chalcopyrite zinc silicon nitride (biaxially strained by +1% in the (001) plane) was studied in GLLB-SC, where its theoretical smallest direct gap equals 5.079 eV.
In the lab, unstrained MgTa2O6 (P42/mnm) shows a band gap of 4.28 eV (absorption edge in optical transmission). Within HSE, trirutile magnesium ditantalate (biaxially strained by +1.5% in the (001) plane) is found to have a theoretical smallest direct gap of 4.378 eV.
In₃Al₃P₂Sb₄ (space group P3m1, trigonal) was studied in HSE, where its theoretical smallest direct gap equals 0.200 eV.
Within HSE, AgLiSn₂Br₆ (space group R3, rhombohedral) is found to have a theoretical smallest direct gap of 3.708 eV.
In experiments on unstrained ZnSe (zincblende, F-43m), the band gap is 2.67 eV. Within revPBE0, zinc-blende ZnSe (biaxially strained by -2% in the (110) plane) is found to have a theoretical smallest direct gap of 3.179 eV.
sodium zinc arsenate (space group I-4, tetragonal) (+1% [100] uniaxial strain) was studied in HSEsol, where its theoretical smallest direct gap equals 5.098 eV.
cadmium metatantalate (space group Imm2, orthorhombic) was studied in DD-PBE0, where its theoretical smallest direct gap equals 4.494 eV.
MgZn₃Se₂Te₂ (space group Amm2, orthorhombic) was studied in DD-r2SCANH, where its theoretical smallest direct gap equals 2.443 eV.
Within HLE16, TiSnPtS₆ (space group R3, rhombohedral) (biaxially strained by +2.4% in the (0001) plane) is found to have a theoretical smallest direct gap of 0.703 eV.
Mg₄SnS₃Se₂ (space group Imm2, orthorhombic) was studied in r²SCAN, where its theoretical smallest direct gap equals 1.564 eV.
Measurements on unstrained CdSe (P63mc) find a band gap of 1.74 eV (300 K). Within HSE, wurtzite cadmium(II) selenide (space group P6₃mc, hexagonal) (-1.5% [11-20] uniaxial strain) is found to have a theoretical smallest direct gap of 1.522 eV.
Rb₂NaScCl₆ (space group Fm-3m, cubic) (same cell size and shape as Rb₂NaAlCl₆) was studied in HSE, where its theoretical smallest direct gap equals 5.608 eV.
InGaAl2N4 (space group I-42m) (+2.4% biaxial strain in the (001) plane) was studied in HSE03, where its theoretical smallest direct gap equals 2.842 eV.
Within HSE, NaLuAs₂O₇ (space group C2, monoclinic) is found to have a theoretical smallest direct gap of 5.733 eV.
RbTaSBr₄ (space group C2, monoclinic) was studied in HSE06+D3 (remark: doubtful: it relaxed to a cell whose proportions differ from the given one's by over 8%), where its theoretical smallest direct gap equals 3.391 eV.
In experiments on unstrained ZnSnO3 (R3c), the band gap is 3.4 eV. Within DD-r2SCANH, LiNbO3-type ZnSnO3 (space group R3c) (+4.5% uniaxial strain along [1-100]) is found to have a theoretical smallest direct gap of 3.850 eV.
In experiments on Hf3N4 (I-43d), the band gap is 2.05 eV (soft X-ray absorption and emission spectroscopy). trihafnium tetranitride (space group C2/m, monoclinic) was studied in DD-r2SCANH, where its theoretical smallest direct gap equals 1.969 eV.
Within HISS+SOC, ScBiO₃ (space group Cc, monoclinic) is found to have a theoretical smallest direct gap of 4.140 eV.
Hf₂TiS₆ (space group P-3m1, trigonal) (biaxially strained by +2% in the (0001) plane) was studied in revTPSS, where its theoretical smallest direct gap equals 0.621 eV.
Within HSE, Al₃AsSb₂ (space group P3m1, trigonal) (pressurized to 0.5 GPa) is found to have a theoretical smallest direct gap of 1.127 eV.
Within HSE, Rb₃CdH₅ (space group I4/mcm, tetragonal) is found to have a theoretical smallest direct gap of 4.242 eV.
TiSi₂C₃ (space group P3m1, trigonal) was studied in GW (G0W0 from HSE06), where its theoretical smallest direct gap equals 2.113 eV.
ZnTiF6 (space group Fm-3m) (-1.5% biaxial strain in the (001) plane) was studied in r2SCAN50, where its theoretical smallest direct gap equals 10.89 eV.
Cu₂ZnBr₄ (space group P-42m, tetragonal) was studied in OFR2, where its theoretical smallest direct gap equals 1.273 eV.